Calculated properties

When CuAl5 (C2/m) is calculated with DFT (PBEsol), the mean atomic volume is 15 A^3/atom.

When wurtzite-stannite Cu2MnSiS4 is calculated with hybrid DFT (HSE06), the frequency of the highest optical mode at Γ in the computed cell is 527.4 cm^-1 and the largest on-site spin moment is 4.468 μ_B. When Cu2MnSiS4 (Pmn21) is measured, the ordered moment is 4.1 μB (for Mn, 2 K, neutron powder diffraction).

When RuTi5 (Cmmm, orthorhombic) (+3% strain applied along the [100] axis) is calculated with DFT (r2SCAN), the maximum distance from Ru to its first-shell neighbors is 2.790 Å and the ⟨ε_⊥⟩ is -0.733 %.

We ran MACE-MPA-0 (machine-learned potential) on CdPbSrO2ICl (Cm, monoclinic) and found that its mean atomic volume is 26 A^3/atom.